DFT results

1. MnO2 (I4/m), (110) surface, 6.9 Å film: HSE06 hybrid DFT (remark: not the ground state) largest atomic spin magnetic moment 2.747 μ_B
2. Mg1 Mn2 O8, W incorporated on the Mn sublattice in a sheet, substituted fraction x = 1/6: DFT (PBEsol) (remark: doubtful: the run may have ended in a false, metastable or unconverged electronic or spin state) largest atomic spin magnetic moment 0.349 μ_B
3. Co7 Nb2(001) (C2/m), slab thickness = 11.7 Å: HSE03 largest atomic spin magnetic moment 1.938 μ_B
4. Ca2 O3 V1 (Immm): r2SCAN+D3(BJ) largest atomic spin magnetic moment 2.320 μ_B
5. Cs1 Se2 V1(001) (C2/c), slab thickness = 5.3 Å: HSE06 hybrid DFT largest atomic spin magnetic moment 1.939 μ_B
6. Bi1 Fe2 O6 Sc1 (Amm2): r2SCAN meta-GGA (remark: not the ground state) largest atomic spin magnetic moment 3.834 μ_B
7. RbScFeCl6 (P312): r2SCAN meta-GGA largest atomic spin magnetic moment 3.606 μ_B
8. Cu2 Ni1 O3(010) (Pmmn), slab thickness = 4.7 Å: HSE06 hybrid DFT (remark: not the ground state; doubtful) largest atomic spin magnetic moment 1.518 μ_B
9. Ba2 La1 O6 Ru1 (P-1): TASK (remark: not the ground state) largest atomic spin magnetic moment 2.186 μ_B; vs observed: ordered moment 1.96 μB (powder, for Ru, neutron diffraction)
10. H3 I1 Li1 N1 (P21), neutral H-site vacancy (site 1 of 3), supercell size: 24 atoms: r2SCAN+D3(BJ)-ATM (remark: doubtful: differences from other cells or methods may come from unequal k-meshes, smearings or other settings) largest atomic spin magnetic moment 0.314 μ_B
11. Cr1 F4 Na2(010) (P21/c), slab thickness = 18.7 Å: vdW-DF-C09 largest atomic spin magnetic moment 3.679 μ_B
12. Ag2 F8 Ga1 Ni1(010) (Cmmm), slab thickness = 7.4 Å: HSE06 hybrid DFT largest atomic spin magnetic moment 1.685 μ_B
13. O4 Pu1 Sr1 (R-3m): PBEsol+SOC largest atomic spin magnetic moment 2.171 μ_B, largest absolute orbital contribution to an atom's magnetic moment 2.373 μ_B
14. Mg2 Ni3 O8 (C2/m), S incorporated on the O sublattice (next to 1 Mg and 2 Ni), substituted fraction x = 1/16: r2SCAN meta-GGA largest atomic spin magnetic moment 0.764 μ_B
15. cubic BaSi2, Cr incorporated on the Si sublattice, substituted fraction x = 1/16: r2SCAN0 largest atomic spin magnetic moment 4.016 μ_B
16. Ba2RuO2Se2 (C2/m), (010) surface, 8.0 Å film: HSE06 hybrid DFT largest atomic spin magnetic moment 1.356 μ_B